Simulation summary

Compound; Space group; observed; Theory; Remark; Result
LiScI4; #10; -; PET-OMAD-S+D3(BJ) (machine-learned potential); -; "G_VRH 12.06 GPa; Young's modulus (Voigt–Reuss–Hill average) 30.27 GPa; ν (Hill average) 0.255"
TiZr2; #191; -; PBEsol+DMFT; -; "maximum long-time d-shell magnetic moment in the paramagnetic phase 0.250 μ_B; max. d-shell μ_inst 1.615 μ_B; quasiparticle mass renormalization 1.173"
CoSnF6; R-3; volume 13.65 Å³/atom (diffraction); r2SCAN+rVV10; doubtful: it relaxed to a cell whose proportions differ from the given one's by over 8%; volume per atom 13 Å³/atom
In4PAsSb2; #25; -; r2SCANh; -; volume per atom 31 Å³/atom